DFT results

CaAl2Si2-type BaMg₂As₂; GGA-PBEsol (remark: without LO-TO splitting); highest phonon wavenumber at q = 0 (without LO–TO splitting) 266 cm-1
germanium dioxide (GeO₂) [I4₁/amd, #141]; GGA-PBEsol (remark: without LO-TO splitting); highest phonon wavenumber at q = 0 (without LO–TO splitting) 797 cm-1 [lab value: GeO2 (rutile, P42/mnm): highest zone-centre phonon = 870 cm⁻¹ (single crystal, B2g, Raman)]
CuPt-ordered In₀.₅Al₀.₅P; GGA-PBEsol (remark: without LO-TO splitting); highest phonon wavenumber at q = 0 (without LO–TO splitting) 418 cm-1
2H-silicon carbide, under 1.5 GPa; PET-MAD-S 1.6+D3(BJ) (machine-learned potential) (remark: without LO-TO splitting); highest phonon wavenumber at q = 0 (without LO–TO splitting) 841 cm-1 [lab value: SiC (3-layer polytype, F-43m) at ambient pressure: highest zone-centre phonon = 795 cm⁻¹ (Raman)]
rhombohedral aluminum carbide, under 15 GPa; PET-OMAD-S (machine-learned potential) (remark: without LO-TO splitting); highest phonon wavenumber at q = 0 (without LO–TO splitting) 927 cm-1 [lab value: Al4C3 (R-3m): highest zone-centre phonon = 864 cm⁻¹ (the highest of six Raman-active modes, at room temperature, by Raman spectroscopy, on a powder)]
TiCuAl₄ [I4/mmm, #139]; PET-OMAD-S (machine-learned potential) (remark: without LO-TO splitting); highest phonon wavenumber at q = 0 (without LO–TO splitting) 402 cm-1
KLaO₂ [R3̄m, #166]; GGA-PBEsol (remark: without LO-TO splitting); highest phonon wavenumber at q = 0 (without LO–TO splitting) 413 cm-1
Zr2RuC [P63/mmc]; PET-OMat-S (machine-learned potential) (remark: without LO-TO splitting); highest phonon wavenumber at q = 0 (without LO–TO splitting) 511 cm-1
TaMo₂ [I4/mmm, #139]; EAM (force field) (remark: without LO-TO splitting); highest phonon wavenumber at q = 0 (without LO–TO splitting) 226 cm-1
α-germanium telluride, under 3 GPa; GGA-PBEsol (remark: without LO-TO splitting); highest phonon wavenumber at q = 0 (without LO–TO splitting) 105 cm-1 [lab value: GeTe (rhombohedral, R3m) at ambient pressure: highest zone-centre phonon = 122 cm⁻¹ (A1 mode, Raman)]
ordered Mg₀.₅Zn₀.₅O [P3m1, #156], uniaxial [0001] strain of +1.5%; GGA-PBEsol (remark: without LO-TO splitting); highest phonon wavenumber at q = 0 (without LO–TO splitting) 531 cm-1
B2 CoAl [Pm-3m], +0.75% uniaxial strain along [110]; BLYP (remark: without LO-TO splitting); highest phonon wavenumber at q = 0 (without LO–TO splitting) 296 cm-1